We ran GFN1-xTB (tight binding) on rutile (TiO2) (under biaxial strain of +1% in the (001) plane) (remark: without LO-TO splitting) and found that its highest optical phonon frequency at Γ is 649 cm⁻¹. Experiment gives unstrained TiO2 (rutile, P42/mnm) a highest zone-centre phonon of 826 cm⁻¹ (B2g, highest Raman-active mode).
When Au3CuSn2 in Immm, No. 71 is calculated with r2SCAN, the theoretical density is 12.78 g/cm³, the mean nearest-neighbour (NN) spacing is 2.751 Å, the lattice parameter a is 4.025 Å, the b-axis lattice constant is 4.289 Å, the c is 13.43 Å and the avg. 1NN shell distance (Au site) is 2.873 Å.
When GaAlN2 in P3m1, No. 156 is calculated with PBEsol, the lowest optical phonon frequency at Γ (imaginary shown as negative) is 181.3 cm⁻¹, the ⟨ε_∞⟩ is 5.129, the static refractive index n(0) averaged over directions is 2.265 and the signed birefringence (n_ε − n_ω) is 0.040. As measured, Al0.5Ga0.5N (alloy, P63mc) has an electronic permittivity of 4.4 (film, in the basal plane, infrared ellipsometry).
We ran PET-OMat-S (machine-learned potential) on PbGeSi4N8 in I-4 and found that its stiffness matrix element C44 is 143.1 GPa, its Poisson's ratio ν_H in the Hill approximation is 0.271, its aggregate compressional wave velocity V_P is 8.105 km/s, its polycrystalline shear wave velocity is 4.545 km/s and its Debye characteristic temperature from elastic data is 672.5 K.
We ran PBE+D3(BJ) on YTeCl in P63mc, No. 186 (using the BiTeCl cell parameters) (remark: without LO-TO splitting) and found that its highest optical phonon frequency at Γ is 223 cm⁻¹.
We ran PET-OMat-S (machine-learned potential) on In2Ga3As5 in R3m, No. 160 and found that its mean atomic volume is 26.2 A^3/atom.
When zinc-blende InP (uniaxial strain ε = +1.6% along [001]) is calculated with PBE, the calculated direct band gap is 0.589 eV. As measured, unstrained InP (F-43m) has a band gap of 1.3 eV (300 K).
When ScIrPd in Imma is calculated with RPBE, the electronic DOS in a window of about ±0.2 eV centered on the Fermi energy is 0.934 states/eV per atom.
We ran AM05 on GaScO3 in R3c, No. 161 and found that its mean atomic volume is 10.7 A^3/atom.
We ran LDA on WSiO4 in Pnna, No. 52 and found that its electronic DOS in a window of about ±0.4 eV centered on the Fermi energy is 0.307 states/eV per atom.
When Co2Ni3Si10 in Immm, No. 71 (uniaxial strain ε = +2.4% along [010]) is calculated with GFN1-xTB (tight binding), the mean atomic volume is 14.4 A^3/atom.
We ran PBEsol on Ta3PdSi4 in Pm, No. 6 and found that its mean Pd-site bond distance (CN = 3) is 2.385 Å.
We ran PBE on Lu2CoSn4 in Cmcm and found that its lattice parameter a is 4.365 Å, its b-axis lattice constant is 34.02 Å and its c is 4.343 Å.
When Mg2CrMoO8 in Amm2 (-1.5% uniaxial strain along [100]) is calculated with LDA+U, the mean atomic volume is 12.0 A^3/atom.
We ran SevenNet-l3i5 (machine-learned potential) on ZnGePSb in I212121, No. 24 and found that its formation energy is -0.07 eV per atom.
When Li3LaPAs in P3m1, No. 156 is calculated with PBE, the lattice parameter a is 4.294 Å, the c is 6.964 Å, the theoretical density is 3.966 g/cm³ and the mean nearest-neighbour (NN) spacing is 2.665 Å.
We ran RPBE on W3MoO12 in Pmm2, No. 25 (remark: doubtful: it includes the strain energy of another functional's geometry) and found that its formation energy is -1.98 eV per atom.
We ran PET-OMat-S (machine-learned potential) on TiNbCu4Al2 in P4/mmm, No. 123 and found that its formation energy is -0.20 eV per atom.
When CaLu2ZrCu4 in R-3m is calculated with PW91, the electronic DOS in a window of about ±0.2 eV centered on the Fermi energy is 0.759 states/eV per atom.
We ran PBEsol on Mn2AuAl in Pmmm, No. 47 and found that its electronic DOS in a window of about ±0.2 eV centered on the Fermi energy is 0.812 states/eV per atom, its mean Fermi velocity ⟨v_F⟩ is 3.056 10⁵ m/s, its spin polarization ratio near the Fermi energy is -46.29 % and its maximum atom-resolved spin moment is 2.922 μ_B.
We ran r2SCAN on NbMnCoIn in F-43m, No. 216 (using the NbMnCoAl cell parameters) and found that its D(E_F) is 0.048 states/eV per atom.
When SnMoTe4 in P2/m, No. 10 is calculated with r²SCAN+rVV10 (remark: doubtful: it includes the strain energy of another functional's geometry), the formation energy is -0.10 eV per atom.
When Ga4N3Sb in Amm2 is calculated with PBEsol (remark: doubtful), the electronic DOS in a window of about ±0.2 eV centered on the Fermi energy is 0.160 states/eV per atom.
When C15 HfZn2 is calculated with PBEsol, the electronic DOS in a window of about ±0.2 eV centered on the Fermi energy is 1.145 states/eV per atom, the arithmetic mean of the Voigt and Reuss shear moduli is 63.70 GPa, the Hill Young's modulus E_H is 163.3 GPa, the stiffness matrix element C11 is 207.5 GPa, the stiffness matrix element C12 is 83.29 GPa and the stiffness matrix element C44 is 64.78 GPa.
When SnSSe in P3m1, No. 156 (under biaxial strain of +2.4% in the (0001) plane) is calculated with r²SCAN+D3(BJ), the strain energy is 11.92 meV/atom and the mean biaxial stress (tension positive) is 3.152 GPa.
We ran PBEsol on fluorite-type SnO2 in Fm-3m, No. 225 (remark: doubtful) and found that its relative energy vs. the P6222 polymorph is -252.2 meV/atom.
We ran MACE-MPA-0 (machine-learned potential) on ScGaAl2N4 in P3m1 (P3m1 order with 30% unlike pairs) and found that its relative energy taking the P3m1 atomic ordering with 20% unlike-species pairs as zero is 10.20 meV/atom.
We ran mBJ on CdZnGeO4 in Imma, No. 74 (remark: doubtful) and found that its harmonic mean of the directional hole effective masses is 3.323 m₀.
We ran Stillinger-Weber (force field) on ZnS in P63mc, No. 186 (under biaxial strain of +0.8% in the (0001) plane) and found that its strain energy is 0.800 meV/atom and its mean biaxial stress (tension positive) is 0.769 GPa.
We ran SevenNet-l3i5 (machine-learned potential) on Ag3Sb in Pm-3m and found that its compression modulus is 78 GPa.
When WRu2IrO8 in Imm2, No. 44 (pressure: 10 GPa) is calculated with rSCAN, the electronic DOS in a window of about ±0.4 eV centered on the Fermi energy is 0.358 states/eV per atom.
We ran PBE on InBP2 in R3m, No. 160 (under biaxial strain of -1.2% in the (0001) plane) and found that its mean atomic volume is 18.2 A^3/atom.